Experiment gives Cu2ZnSiTe4 (stannite, I-42m) a band gap of 1.47 eV (300 K, direct). Experiment gives Cu2ZnSiTe4 (tetragonal, I-42m) a band gap of 1.47 eV. At the HSE06 hybrid DFT level, Cu2ZnSiTe4 (I-4) shows a calculated direct band gap of 1.44 eV and a bandgap calculated with spin–orbit coupling (SOC) of 1.04 eV.
Experimentally, Li2GeO3 (Cmc21) has an optical gap of 6.0 eV. At the HSE06 hybrid DFT level, orthorhombic Li2GeO3 (No. 36) shows a calculated direct band gap of 5.75 eV and a bandgap calculated with spin–orbit coupling (SOC) of 5.70 eV.